With PBE0@PBE, we obtain for hexagonal ordered W0.5Mo0.5Te2 (space group P-6m2) ((0001)-plane biaxial strain: -0.75%) a calculated bandgap energy of 1.82 eV. Calculations on trigonal AlBN2 (space group P3m1) ((0001)-plane biaxial strain: -3%) with PBEsol yield a calculated bandgap energy of 2.67 eV. Calculations on monoclinic Ga6PAs5 (space group Cm) ((001)-plane biaxial strain: -2.25%) with r2SCAN+D3(BJ) yield a calculated bandgap energy of 1.05 eV. Calculations on orthorhombic Sc2InAlN4 (space group Pmmm) (5 GPa) with optB88-vdW yield a calculated bandgap energy of 0.82 eV. Calculations on monoclinic ordered In0.5Ga0.5Sb (space group Cm) with r2SCANh yield a calculated bandgap energy of 0.38 eV. In experiments on In0.5Ga0.5Sb (alloy, F-43m), the band gap is 0.34 eV. With HSE06, we obtain for monoclinic ordered Zr0.5Hf0.5O2 (space group P2/c) a calculated bandgap energy of 5.76 eV. Calculations on fluorite-type cobalt disilicide (space group Fm-3m) ((001) plane strained biaxially by +2%, remaining dimensions unchanged) with r²SCAN yield a calculated bandgap energy of 0.00 eV. Calculations on orthorhombic bismuth(III) telluride (Bi2Te3) (space group Pnma) with RPBE yield a calculated bandgap energy of 0.64 eV. Experimentally, Bi2Te3 (R-3m) has a band gap of 0.15 eV (300 K). With vdW-DF-cx, we obtain for orthorhombic IrFe3 (space group Cmmm) (4 GPa) a calculated bandgap energy of 0.00 eV. Calculations on cubic La2FeAlO6 (space group Fm-3m) with r²SCAN yield a calculated bandgap energy of 1.47 eV. Calculations on trigonal ordered W0.5Mo0.5Se2 (space group P-3m1) with HSE06@PBE yield a calculated bandgap energy of 1.31 eV. Experiment gives W0.5Mo0.5Se2 (monolayer, P63/mmc) an optical gap of 1.57 eV (monolayer, 300 K, photoluminescence). With PBEsol+D3(BJ), we obtain for trigonal GaAl2N3 (space group P3m1) (17% unlike-species pairs, P3m1 ordering) a calculated bandgap energy of 3.01 eV. Experimentally, GaAl2N3 (alloy, P63mc) has a band gap of 4.87 eV (film, optical transmittance and reflectance). Calculations on rhombohedral ZrSi4C5 (space group R3m) with HSE06 yield a calculated bandgap energy of 1.30 eV. Calculations on MgZnO2 (space group Cm) with r²SCAN yield a calculated bandgap energy of 2.55 eV. In the lab, MgZnO2 (alloy, P63mc) shows a band gap of 4.5 eV (film). Calculations on trigonal Na2Li2Se3S (space group P3m1) with HSE06@PBE yield a calculated bandgap energy of 1.34 eV. With PBEsol, we obtain for trigonal La2Au2GeIn (space group P3m1) ([1-100] axis strained by +3%, remaining dimensions unchanged) a calculated bandgap energy of 0.00 eV. Calculations on tetragonal LiBiS2 (space group P4/mmm) ((001) plane strained biaxially by +2.25%, remaining dimensions unchanged) with PBEsol yield a calculated bandgap energy of 0.00 eV. Calculations on MgCdW2O6 (space group Pmn21) (-2.4% biaxial strain in the (010) plane) with PBEsol yield a calculated bandgap energy of 0.00 eV. Calculations on wurtzite indium(III) nitride (space group P63mc) ((10-10)-plane biaxial strain: -4.5%) with PBEsol yield a calculated bandgap energy of 0.00 eV. Measurements on unstrained InN (P63mc) find a band gap of 0.7 eV (photoluminescence). Calculations on a two-dimensional (2D) nanosheet of HfTe2I2 with HSE06 yield a calculated bandgap energy of 1.85 eV. With PBE0@PBE, we obtain for a sheet of WS2 a calculated bandgap energy of 2.97 eV. Calculations on rock-salt AgBr (space group Fm-3m) (at 1.5 GPa) with GW (G0W0 from PBE) yield a calculated bandgap energy of 1.79 eV. Experimentally, AgBr (Fm-3m) at ambient pressure has a band gap of 2.5 eV (powder, UV-vis diffuse reflectance). With AM05+SOC, we obtain for SnGe (space group R-3m) a calculated bandgap energy of 0.00 eV. Calculations on a sheet of Hf2ZrSe6 with PBE yield a calculated bandgap energy of 0.44 eV. Calculations on rock-salt AgCl (space group Fm-3m) (+3% biaxial strain in the (110) plane, other dimensions held) with r²SCAN yield a calculated bandgap energy of 1.32 eV. Experimentally, unstrained AgCl (Fm-3m) has a band gap of 3.29 eV (indirect). With AM05, we obtain for trigonal Ag2PbAsI (space group P3m1) a calculated bandgap energy of 0.39 eV. With PBEsol, we obtain for a two-dimensional (2D) nanosheet of InSbTe3 (in-plane strain: -0.75%, biaxial) a calculated bandgap energy of 0.21 eV. Calculations on MgB2Cl8 (space group P-3m1) with r²SCAN yield a calculated bandgap energy of 4.07 eV. With PBE0@PBE, we obtain for hexagonal HgCd2S3 (space group P63mc) a calculated bandgap energy of 1.93 eV. With AM05, we obtain for tetragonal Cs2CuSbF6 (space group P4/mmm) (10 GPa) a calculated bandgap energy of 0.00 eV. With LDA, we obtain for monoclinic ordered In0.25Ga0.75P (space group Cm) ((100)-plane biaxial strain: +2.4%) a calculated bandgap energy of 0.75 eV. Calculations on rhombohedral BTaSi2 (space group R3m) (8 GPa) with r²SCAN yield a calculated bandgap energy of 0.00 eV.